Calculated properties

Crystal; Symmetry; Case; Functional; Remark; Cell volume per atom [A^3/atom]; observed
Ag1 Au1 P1 Sb1 Sr2; Cm; -; HSE; -; 26.0; -
Fe1 Ni1 Pt2; P4/mmm; -; HSEsol; -; 13.4; -
Au3 Mg1 Mn2; P4/mmm; -; HSE; not the ground state; 17.4; -
Ge3 N8 Si3; R-3m; -; HISS+SOC; -; 8.8; -
Be1 Te4 Zn3; P-43m; +3% biaxial strain in the (001) plane; MACE-MPA-0 (machine-learned potential); -; 28.6; -
S1 Te1 Tl1; Cmcm; at 4.5 GPa; HISS; doubtful: it relaxed to a cell whose proportions differ from the given one's by over 8%; 24.9; -
Ti3C2Ge; P63/mmc; +0.8% biaxial strain in the (0001) plane; r²SCAN; -; 12.4; -
F6 In2 Mn1 Zn1; Fm-3m; -; r2SCAN+rVV10; -; 14.3; -
S4 Si1 Te1; P2/m; -; rev-vdW-DF2; -; 21.7; -
InAlSe2; R3m; -; PET-OMAD-S (machine-learned potential); -; 22.5; -
Y2Zn3Al; Cm; -; r2SCAN+SOC; -; 20.0; -
Ca4 Pb1 Te5; I4/mmm; -; PET-OMAD-S (machine-learned potential); -; 31.7; -
PdMn7; Fm-3m; -2% biaxial strain in the (001) plane; GGA-PBEsol; doubtful; 10.9; -
Ag1 Al2 Ni1 Ru1; I4mm; -; GGA-PBEsol; -; 13.4; -
SrGa4O7; C2/c; -; HSE; -; 14.3; volume = 14.11 Å³/atom (diffraction)
chalcopyrite silver indium selenide; -; -1.5% uniaxial strain along [110]; r2SCAN+D4; -; 27.6; unstrained AgInSe2 (I-42d): volume = 27.00 Å³/atom (diffraction)
Au1 Cs3 K2 Sb2; R-3m; +1.2% biaxial strain in the (0001) plane; PET-OMAD-S (machine-learned potential); -; 40.2; -
inverse Heusler Mn2RuSn; F-43m; -1% biaxial strain in the (111) plane; GGA-PBEsol; doubtful; 13.8; -
cubic diamond (carbon); -; -1.5% uniaxial strain along [110]; GGA-PBEsol; -; 5.5; unstrained C (Fd-3m): volume = 5.67 Å³/atom (diffraction)
Ba2PdCuAl6; R-3m; -; r2SCAN+rVV10+SOC; -; 22.5; -
Nb1 Pt2 Rh2 V1 Zn2; C222; -; AM05; -; 14.1; -
Ge4 Mo1 W1; Cmmm; at 6 GPa; GGA-PBEsol; -; 14.4; -
Lu1 P2 Ti2 Zr1; I4mm; -0.75% biaxial strain in the (001) plane; MACE-MPA-0 (machine-learned potential); -; 17.0; -
AlTe (aluminum monotelluride); I4/mcm; -; HSE; -; 27.8; -
Ag2 Pb1 Te4 Zn1; I-42m; -; GGA-PBEsol; -; 32.0; -
BaCl2; P-62m; -; optB88-vdW; -; 29.8; BaCl2 (Fm-3m): volume = 32.95 Å³/atom (diffraction)
Ta2VC3; P-3m1; -; PET-OMAD-S (machine-learned potential); -; 10.2; -
scheelite lutetium niobate; -; -; r²SCAN; -; 11.9; -
Ca1 Ge1 Ni1 Si2; I4mm; -; r²SCAN; -; 16.6; -
Ga1 H6 Rb3; Fm-3m; -; GGA-PBEsol; -; 16.7; -
VAu; P4/nmm; -; GGA-PBEsol; -; 15.0; -
Bi2 Cd1 Ge1; I-42d; -; r²SCAN; -; 34.8; -